First-principles data

| Compound | Space group | Case | Method | Remark | Highest zone-center phonon [cm-1] | measured |
|---|---|---|---|---|---|---|
| tetragonal Ga2V2Y | #139 | under an applied pressure of 10 GPa | PET-OMat-S (machine-learned potential) | without LO-TO splitting | 292 | - |
| YInO3 | Pnma | +0.75% shear strain between [001] and [010] | PBEsol | without LO-TO splitting | 613 | unstrained YInO3 (P63cm): highest zone-centre phonon = 611 cm⁻¹ (powder, 295 K, Raman) |